DFT results

With r2SCAN, we obtain for neutral O_i in MgCdZn2O4 [Pm, monoclinic] (supercell size: 32 atoms) a calculated largest energy gap near the Fermi level of 1.397 eV and a calculated highest occupied to lowest unoccupied eigenvalue gap of 1.397 eV.
With LDA, we obtain for neutral V_Zn (site 6 of 6) in ordered ZnS0.5Se0.5 [P3m1, trigonal] (supercell size: 36 atoms) a calculated largest energy gap near the Fermi level of 1.192 eV and a calculated highest occupied to lowest unoccupied eigenvalue gap of 0.000 eV.
With PBE, we obtain for O substituting for F in K2PtF6 [P-3m1] (8.33% O) a calculated largest energy gap near the Fermi level of 0.972 eV and a calculated highest occupied to lowest unoccupied eigenvalue gap of 0.334 eV.
Calculations on N_O (next to 1 Ge and 2 Si) in ordered Ge0.5Si0.5O2 [Pmn2_1, orthorhombic] (doped with 12.5% nitrogen) with LDA yield a calculated largest energy gap near the Fermi level of 1.628 eV and a calculated highest occupied to lowest unoccupied eigenvalue gap of 0.000 eV.
Calculations on Br_Se (site 4 of 4) in ordered W0.75Mo0.25Se2 [Pmm2, orthorhombic] (doped with 6.25% bromine) with PBE+D3(BJ) yield a calculated largest energy gap near the Fermi level of 0.589 eV and a calculated highest occupied to lowest unoccupied eigenvalue gap of 0.000 eV.
Calculations on Sn substituting for P (next to 3 Al and 1 In) in CuPt-ordered InAlP2 [R3m] (1 in 14) with PBEsol (remark: doubtful: the moment doesn't fit the electron count, so bands are partly filled on this k-mesh) yield a calculated largest energy gap near the Fermi level of 1.159 eV and a calculated highest occupied to lowest unoccupied eigenvalue gap of 0.000 eV. When Al0.5In0.5P (alloy, F-43m) is measured, the smallest direct gap is 2.61 eV (film, 6e+17 carriers per cm³, p-type cladding layer in laser structure, photoreflectance).
With PBE0, we obtain for a neutral Sn-on-Ge antisite in TiSnGe2O8 [Cmmm] (24-atom cell) a calculated largest energy gap near the Fermi level of 4.448 eV and a calculated highest occupied to lowest unoccupied eigenvalue gap of 4.448 eV.
Calculations on BiSb3Se3Te3 [Cm, monoclinic] with HSE06@PBE yield a calculated largest energy gap near the Fermi level of 0.367 eV and a calculated highest occupied to lowest unoccupied eigenvalue gap of 0.367 eV.
Calculations on SnSi5Ge6 [Cm, monoclinic] with PBE0@PBE yield a calculated largest energy gap near the Fermi level of 1.466 eV and a calculated highest occupied to lowest unoccupied eigenvalue gap of 1.466 eV.
Calculations on 2H-MoSe2 with HSE06@PBE yield a calculated largest energy gap near the Fermi level of 1.186 eV and a calculated highest occupied to lowest unoccupied eigenvalue gap of 1.186 eV. Experiment gives MoSe2 (P63/mmc) a band gap of 1.1 eV (2H, indirect).
With PBE+D3(BJ), we obtain for a neutral Sb vacancy (site 2 of 3) in BiSb3SeTe5 [Cm] (30-atom cell) a calculated largest energy gap near the Fermi level of 0.313 eV and a calculated highest occupied to lowest unoccupied eigenvalue gap of 0.000 eV.
With HSE06@PBE, we obtain for P_As (site 1 of 4) in GaAl5As6 [Pmm2, orthorhombic] (1 of 12 replaced) a calculated largest energy gap near the Fermi level of 2.087 eV and a calculated highest occupied to lowest unoccupied eigenvalue gap of 2.087 eV.
With PBEsol+D3, we obtain for Br_Se in MgCdSSe [R3m, rhombohedral] (doped with 25% bromine) a calculated largest energy gap near the Fermi level of 1.567 eV and a calculated highest occupied to lowest unoccupied eigenvalue gap of 0.000 eV.
Calculations on neutral O_i in ordered Sc0.5In0.5N [P3m1, trigonal] (supercell size: 36 atoms) with HSE06 yield a calculated largest energy gap near the Fermi level of 2.460 eV and a calculated highest occupied to lowest unoccupied eigenvalue gap of 2.460 eV.
With r2SCAN, we obtain for Al substituting for In (5-fold site) in In2S3 [P61] (1 in 12) a calculated largest energy gap near the Fermi level of 2.274 eV and a calculated highest occupied to lowest unoccupied eigenvalue gap of 2.274 eV. Measurements on undoped In2S3 (beta, tetragonal, I41/amd) find a band gap of 2.0 eV (single crystal, optical absorption).
With PBE+D3(BJ), we obtain for kyanite (Al2SiO5) [P-1] a calculated largest energy gap near the Fermi level of 5.446 eV and a calculated highest occupied to lowest unoccupied eigenvalue gap of 5.446 eV. Measurements on it find a band gap of 9.4 eV (kyanite, 300 K, normal-incidence specular reflectance).